Calculated properties

compound, space group, case, method, remark, result, observed
Au9HgSn2, "C2, No. 5", "(100)-oriented surface, 13.2 Å film", RPBE+D3, -, workfunction 4.41 eV, -
Sc4COCl4, "P2/m, No. 10", "freestanding sheet, 2 layers", PBE+D3(BJ), -, average nearest-neighbor distance ⟨d_NN⟩ 2.384 Å; geometric thickness (center to center of the outermost atoms) 14.58 Å; average spacing between neighboring layers 8.807 Å, -
GaAl2N3, P3m1, "neutral Al-on-Ga antisite (site 1 of 2), 48-atom cell, from the pure elements", PBEsol, -, ΔE_f -1.82 eV, -
Cu2FeSnS4, Fmm2, -, r2SCAN, -, maximum atom-resolved spin moment 3.251 Bohr magnetons, -
Ge3As4, "P-43m, No. 215", -, PBE, -, bulk elastic modulus 48 GPa, -
Pb2HfTiO6, "I4/m, No. 87", -, PBEsol, -, calculated bandgap energy 2.08 eV, -
Mg5CdS6, "P31m, No. 157", -, PBEsol+D3, -, average volume per atom 22.9 Å3/atom, -
Sc9B3In2Sn, "P-3m1, No. 164", -, TPSS, doubtful, N(E) within ~0.4 eV of E_F 0.633 states/eV per atom, -
β-Ga2O3, C2/m, "(110) surface, 6.0 Å film", HSE06@PBE, -, calculated bandgap energy 3.89 eV, "bulk Ga2O3 (beta, monoclinic, C2/m): band gap 4.6 eV (powder, 300 K, diffuse reflectance)"
WC-type niobium nitride, -, "(11-20)-oriented surface, 7.4 Å film", rVV10, -, N(E) within ~0.2 eV of E_F 0.558 states/eV per atom, -
selenium (Se), "Pm-3m, No. 221", -, PBEsol, -, bulk elastic modulus 82 GPa, "Se (phase not stated): bulk modulus 9.1 GPa (298 K, isothermal)"
Fe3Co2Al, P4/mmm, "(110) surface, 7.9 Å film", r2SCAN, -, workfunction 4.77 eV, -
WMo3S8, Pmm2, "neutral Mo interstitial, 24-atom cell", PBE+D3(BJ), -, maximum host-atom displacement 0.963 Å, -
WMoSi4, -, "thin film exposing the (100) face, about 9 Å thick ({110} on the underlying tetragonal axes)", r2SCAN, -, N(E) within ~0.2 eV of E_F 0.421 states/eV per atom, -
NbMoS4, P-6m2, "V substituting for Nb, 1 in 4", r2SCAN+rVV10, doubtful: it includes the strain energy of another functional's geometry, ΔE_sub 0.20 eV, -
Ga2TeSe, "R3m, No. 160", -, LDA, doubtful: the gap is so narrow that the bands may be inverted, average electron effective mass 0.08 m_e, -